Computed values

r2SCAN predicts that Hf₂Ta₂CN₃ in C2/m, no. 12 (without spin polarization) has a cell volume per atom of 11.3 Å3/atom. r2SCAN gives langasite-type La₃Ga₅HfO₁₄ a cell volume per atom of 13.4 Å3/atom. PBEsol gives AlGeO₃ in P3̄1m, no. 162 a cell volume per atom of 11.7 Å3/atom. r2SCAN predicts that ZrAl₂Si in I4̄m2, no. 119 has a cell volume per atom of 16.4 Å3/atom. r2SCAN predicts that CaNdNi₄P₄ in P4/mmm, no. 123 has a cell volume per atom of 14.4 Å3/atom. r²SCAN+rVV10 gives Sn₈Te₇Se in R3m, no. 160 a cell volume per atom of 31.5 Å3/atom. r2SCAN predicts that MgHf16Zr16N32 in R3m (no spin) has a cell volume per atom of 12.0 Å3/atom. r2SCAN predicts that LaRh₂Al₃ in Cmcm, no. 63 has a cell volume per atom of 18.4 Å3/atom. r2SCAN predicts that reidite (ZrSiO4) in I41/a has a cell volume per atom of 9.9 Å3/atom. When it is measured, the volume is 9.81 Å³/atom (diffraction). optB86b-vdW predicts that W₃MoSe₈ in P6̄m2, no. 187 has a cell volume per atom of 20.6 Å3/atom. r2SCAN predicts that SrMgAsF in P4/nmm, no. 129 has a cell volume per atom of 20.8 Å3/atom. HSE06+D3 gives AgCdAlTe3 in Cc a cell volume per atom of 30.6 Å3/atom.